DFT results

| formula | space group | system | method | remark | result | lab value |
|---|---|---|---|---|---|---|
| zinc-blende GaAs | F-43m | (110) surface, 6.1 Å film | PET-MAD-S 1.6 (machine-learned potential) | - | E_surf 0.7 J/m2 | surface energy = 0.86 J/m² (zinc-blende, (110) face) |
| Ti3Ni4 | R-3 | point defect Cu_Ni (12-fold site), 1 in every 16 substituted | DFT-r2SCAN | doubtful: it includes the strain energy of another functional's geometry | energy of substitution 0.6 eV | - |
| PbF2 | R-3m | point defect Bi_Pb, 12.5% Bi doping, -3% biaxial strain in the (111) plane | DFT-PBEsol | - | computed widest gap in the density of states around EF 3.998 eV; computed electronic gap between occupied and empty levels 0.000 eV | undoped PbF2 (Fm-3m): band gap = 5.84 eV (298 K, reflectance) |
| Ta2NbC3 | P-3m1 | point defect Ta_Nb⁰, vs. pure elements, 24 atoms/cell | DFT (LDA) | - | formation energy -0.1 eV | - |
| Hg5SSe2Te2 | R3m | - | PET-MAD-S 1.6 (machine-learned potential) | - | V/N 31 Å³/atom | - |
| La2ScInO6(010) surface | P21/c | d_slab = 5.7 Å | DFT-PBE | - | average nearest-neighbor distance 2.119 Å; slab thickness between the outermost nuclei 4.753 Å; shortest nearest-neighbor distance 2.017 Å | - |
| In4Se3S | P3m1 | point defect Se_i⁰, vs. pure elements, 32 atoms/cell | MACE-MPA-0+D3(BJ) (machine-learned potential) | - | formation energy 1.6 eV | - |
| AuCuSn2 | - | (10-10) surface slab, around 7 angstroms thick, outermost tin swapped out for indium | DFT-PBEsol | - | vacuum work function 4.0 eV | - |
| SnSi2CGe2(100) surface | Imm2 | d_slab = 3.8 Å | DFT (LDA) | - | computed E_gap 0.8 eV | - |
| rock-salt YSe | Fm-3m | S substituting for Se, 1 in 16 | SevenNet-l3i5 (machine-learned potential) | - | energy of substitution -0.5 eV | - |
| CsSrCl3 | Cmcm | (110) surface, 4.1 Å film | DFT-PBEsol | - | computed direct band gap 4.246 eV | - |
| Si2Te3S | C2 | - | DFT-PBE | - | ρ 4.030 g/cm³; average nearest-neighbor distance 2.360 Å; lattice parameter a 11.25 Å; b lattice parameter 6.469 Å; c-axis lattice parameter 6.200 Å; β (conventional cell) 120.7 deg | - |
| Sn6SiGeO16 | Pmmm | - | MACE-MPA-0 (machine-learned potential) | - | V/N 12 Å³/atom | - |
| Zn2PI | - | point defect S_P in a sheet, 1 in every 9 substituted | HSEsol | - | computed electronic gap between occupied and empty levels 1.037 eV; net spin magnetic moment per cell 1 μ_B; maximum local spin moment 0.281 μ_B | - |
| Hf3Se5S | - | two-dimensional structure | DFT-PBE | - | E_vac − E_VBM 5.7 eV | - |
| TaVP2 | Imm2 | - | PET-OMat-S (machine-learned potential) | - | E_form -0.8 eV atom⁻¹ | - |
| Al2SeS | P-6m2 | - | HSE06@PBE | - | computed widest gap in the density of states around EF 1.987 eV; computed electronic gap between occupied and empty levels 1.987 eV | - |
| Nb2AlC MAX phase | P63/mmc | point defect Nb_Al⁰, 32-atom supercell | DFT-PBE | - | density of states N(E) averaged over approximately EF ± 0.4 eV 0.433 states/eV per atom | - |
| BiSbIBr5 | - | two-dimensional structure | DFT-PBEsol | doubtful | electron affinity (EA) 4.2 eV | - |
| rock-salt AlAs(001) surface | - | d_slab = 10.6 Å | DFT-PBE | - | density of states N(E) averaged over approximately EF ± 0.2 eV 0.370 states/eV per atom | - |
| Na2TaNbO6 | R3 | - | DFT (LDA) | doubtful: it includes the strain energy of another functional's geometry | E_form -2.9 eV atom⁻¹ | - |
| In(001) surface | Cmce | d_slab = 10.1 Å | DFT (LDA) | doubtful | density of states N(E) averaged over approximately EF ± 0.2 eV 0.470 states/eV per atom | - |
| ceria (CeO2) | Fm-3m | (111) slab, d_slab = 9.5 Å | DFT-PBE | - | average nearest-neighbor distance 2.341 Å; slab thickness between the outermost nuclei 7.803 Å; shortest nearest-neighbor distance 2.332 Å | - |
| Ga2Al3NP4 | Cm | - | DFT-PBEsol | - | lattice parameter a 12.31 Å; b lattice parameter 3.705 Å; c-axis lattice parameter 9.105 Å | - |